Simulation summary

At the PBE level, Pb2NbSnO6 (lead niobium tin oxide) (P4/mmm, #123) shows a density of states within about 0.2 eV of the Fermi level of 0.347 states/eV per atom.
According to r2SCAN, V4P (vanadium phosphide) (Pm-3m, #221) (remark: doubtful: it includes the strain energy of another functional's geometry) has an energy of formation of 0.4 eV/atom.
According to LDA, alpha-nickel(II) sulfide (+2% (0001) biaxial strain, out-of-plane dimension fixed) has a density of states within about 0.2 eV of the Fermi level of 0.631 states/eV per atom, a mean Fermi velocity of 3.685 10⁵ m/s and an energy relative to the unstrained cell of 11.18 meV/atom.
At the PBEsol level, Rb3TaNb2O9 (rubidium tantalum niobium oxide) (Cm, #8) shows a mean electron mass of 0.70 m_e.
According to PBEsol, In2GaSb2Bi (Imm2, #44) (uniaxial strain ∥ [001]: -4.5%, transverse dimensions constant) (remark: doubtful) has an energy relative to the unstrained cell of 13.28 meV/atom.
According to MACE-MPA-0 (machine-learned potential), ordered PbS0.2Se0.8 (I4/mmm, #139) has an elastic constant C44 of 14.29 GPa, a Poisson's ratio (Hill average) of 0.287, a longitudinal speed of sound in a polycrystal of 3.089 km/s, a transverse speed of sound in a polycrystal of 1.689 km/s and an elastic Debye temperature of 181.2 K.
At the r2SCAN level, PtS-type platinum(II) oxide (remark: doubtful: two programs disagree under PBEsol) shows a mean distance to the nearest neighbour of 2.049 Å and a lattice constant c of 5.292 Å. Experimentally, PtO (P42/mmc) has a = 3.04, c = 5.33 Å (B17 type).
According to PBE, polar orthorhombic hafnium oxide (Pca21, #29) (-2.4% isotropic strain within the (001) plane) has an energy relative to the unstrained cell of 19.57 meV/atom and a mean in-plane stress, positive in tension of -11.64 GPa.
At the PBE level, Bi4PO4Br (C2/m) shows a volume of 20 Å³/atom.
At the GW (G0W0 from PBE) level, ordered Mg0.5Zn0.5O (P3m1, #156) shows a computed smallest direct gap of 3.090 eV. Experimentally, Mg0.5Zn0.5O (alloy, P63mc) has a band gap of 4.5 eV (film).
According to PBEsol, HgZnTe2 (R3m) (+1.2% biaxial strain in the (0001) plane) has an energy relative to the unstrained cell of 2.132 meV/atom and a mean in-plane stress, positive in tension of 0.951 GPa.
At the MACE-MPA-0 (machine-learned potential) level, Zn4As2Se (P-6m2, #187) shows a lowest optical phonon at the zone centre (negative if imaginary) of -93.59 cm⁻¹.
According to PBE, CTiO4 (I41/amd, #141) has a bulk modulus of 185 GPa.
At the PBE level, cobalt aluminide (R-3m, #166) (remark: doubtful) shows a net moment of 0.7 μB/atom.
According to LDA, intermetallic Ag2CuSn (P3m1, #156) has an energy of formation of 0.2 eV/atom.
According to PBE+D3(BJ), gamma-InSe (R3m) has a computed band gap of 0.3 eV. Measurements on InSe (R3m) find a band gap of 1.26 eV (300 K, Photoluminescence).
At the PET-MAD-S 1.6 (machine-learned potential) level, WTi2VS8 (tungsten titanium vanadium sulfide) (Cmm2, #35) shows a volume of 19 Å³/atom.
According to WC, PbCsBr2Cl (P4/mmm, #123) (-1.6% isotropic strain within the (100) plane) has a volume of 38 Å³/atom.
According to GFN1-xTB (tight binding), Al3P2As (P3m1, #156) (uniaxial [0001] strain of +1.5%) has a lowest optical phonon at the zone centre (negative if imaginary) of 61.16 cm⁻¹.
At the rev-vdW-DF2 level, ordered W0.5Mo0.5Se2 (P-3m1, #164) shows a lattice constant a of 3.302 Å, a lattice constant c of 26.11 Å, a density of 8.022 g/cm³ and a mean distance to the nearest neighbour of 2.543 Å.
According to MACE-MPA-0 (machine-learned potential), YAg3C (yttrium silver carbide) (Pm-3m, #221) has a shear modulus (Hill average) of 8.07 GPa, a Young's modulus (Hill average) of 23.38 GPa, an elastic constant C11 of 112.1 GPa, an elastic constant C12 of 58.29 GPa and an elastic constant C44 of 2.47 GPa.
According to LDA, CuAlSSe (R3m) has an elastic constant C33 of 126.5 GPa, an elastic constant C44 of 21.34 GPa, a Poisson's ratio (Hill average) of 0.325, a longitudinal speed of sound in a polycrystal of 5.245 km/s, a transverse speed of sound in a polycrystal of 2.671 km/s and an elastic Debye temperature of 332.7 K.
According to MACE-MPA-0+D3(BJ) (machine-learned potential), BiSb3SeTe5 (Cm) has a lowest optical phonon at the zone centre (negative if imaginary) of 26.90 cm⁻¹.
According to SevenNet-l3i5 (machine-learned potential), intermetallic Co2GaSn (P4/mmm, #123) (remark: doubtful: it relaxed to a cell whose proportions differ from the given one's by over 8%; without LO-TO splitting) has a top optical phonon of 220 cm-1.